alpha-nickel sulphide [P63/mmc], ε_[1-100] = +1%, uniaxial by DFT-PBEsol (remark: doubtful) → average Fermi velocity 3.524 10⁵ m/s
ordered Mo0.5W0.5S2, 2D sheet, biaxial in-plane strain ε = +3% by DFT-PBEsol → mean nearest-neighbour distance 2.413 Å, geometric thickness (center to center of the outermost atoms) 3.063 Å, minimum first-shell distance around S 2.410 Å, distance from sulfur to the furthest atom in its first coordination sphere 2.423 Å
Bi2ScAlO6 (bismuth scandium aluminum oxide) [C2/m] by SCAN → calculated smallest direct gap 1.971 eV
K4ZnP2 [C2221] by HSE06@PBE → calculated Eg 1.82 eV
L12-ordered Fe3Pt by DFT-PBE → net magnetization 2.00 μ_B/atom [experimental value: Fe0.75Pt0.25 (alloy, Fm-3m): saturation moment per atom = 2.2 μB (magnetization)]
layered hexagonal aluminium nitride, ε_[0001] = -2.4%, uniaxial by DFT-PBE → lowest ω_opt(Γ) (< 0 if imaginary) 335.2 cm^-1, orientationally averaged electronic relative permittivity εr,∞ 4.631, static refractive index n(0) averaged over directions 2.152, Δn (ne − no) 0.079 [experimental value: unstrained AlN (P63mc): electronic permittivity = 4.6; unstrained AlN (phase not stated): refractive index = 2.2 (single crystal, approximate, nearly constant over 400-600 nm)]
RbKNb2O6 (rubidium potassium niobium oxide) [P4/mmm], ε_[001] = -0.8%, uniaxial by TPSS (remark: doubtful) → directionally averaged hole effective mass (harmonic mean) 1.434 m_0
CdHgZn2S4 [Cm], -1.2% biaxial strain in the (010) plane by PET-OMat-S+D3(BJ) (machine-learned potential) → E_strain 2.090 meV per atom, average of the two in-plane principal stresses (tension taken as positive) -1.205 GPa
RuNiGe2 [Pmn21], at 15 GPa by DFT-r2SCAN → cell parameter a 3.059 Å, unit-cell edge length b 5.508 Å, c lattice constant 6.227 Å, calculated density 9.654 g/cc, mean nearest-neighbour distance 2.355 Å, minimum first-shell distance around Ni 2.365 Å
cubic nickel rhodite by DFT (LDA) (remark: not the ground state) → net magnetization 0.00 μ_B/atom
InAl2Sb3 (indium aluminum antimonide) [P3m1], +1.5% strain along [1-100], no Poisson relaxation by GW (G0W0 from PBE) → calculated smallest direct gap 0.818 eV
Cd1 Se3 Te4 Zn6 [R3m] by PET-OMat-S (machine-learned potential) → enthalpy of formation -0.53 eV/atom
ordered Ge0.125Si0.875 [R3m] by DFT-PBEsol → cell parameter a 3.863 Å, c lattice constant 37.81 Å, calculated density 2.745 g/cc, mean nearest-neighbour distance 2.356 Å, minimum first-shell distance around Ge 2.377 Å, distance from germanium to the furthest atom in its first coordination sphere 2.399 Å
gallium monoarsenide (GaAs), biaxial ε∥ = -1.5%, (001) plane by PBE+D3(BJ) → volume 22.8 Å^3/atom [experimental value: unstrained GaAs (F-43m): volume = 22.59 Å³/atom (diffraction)]
ordered WS0.5Se1.5 [P3m1], +1.5% (0001) biaxial strain, out-of-plane dimension fixed by PBE+D3(BJ) → mean nearest-neighbour distance 2.505 Å, minimum first-shell distance around S 2.431 Å, distance from sulfur to the furthest atom in its first coordination sphere 2.431 Å
Pt2Bi2Te5 (platinum bismuth telluride) [P-3m1] by MS2 → electronic density of states near the Fermi level (within about 0.2 eV) 0.509 states/eV per atom
VSnS4 (vanadium tin sulfide), 2D sheet, biaxial in-plane strain ε = +1% by DFT-PBEsol → workfunction 5.99 eV
zinc telluride (ZnTe) by DFT-PBEsol → volume 27.8 Å^3/atom [experimental value: volume = 28.22 Å³/atom (diffraction)]
LiNbO3-type TiFeO3 by DFT (LDA) (remark: not the ground state) → net magnetization 0.80 μ_B/atom
I1 O4 Tl1 [F-43m] by DFT-PBE (remark: doubtful) → directionally averaged hole effective mass (harmonic mean) 3.023 m_0
Mg2YNbO6 (magnesium yttrium niobium oxide) [Cc] by DFT-PBE → enthalpy of formation -2.89 eV/atom
ordered Ta0.25Nb0.75C [P-6m2] by DFT (LDA) → enthalpy of formation -0.46 eV/atom
Ge2Al2Te5 [P-3m1] by rVV10 (remark: doubtful) → electronic density of states near the Fermi level (within about 0.2 eV) 0.124 states/eV per atom
SrCuFeO3 (strontium copper iron oxide) [P2/m] by DFT-PBEsol → electronic density of states near the Fermi level (within about 0.4 eV) 0.312 states/eV per atom, spin polarization near EF -81.84 %, maximum local spin moment 2.578 Bohr magnetons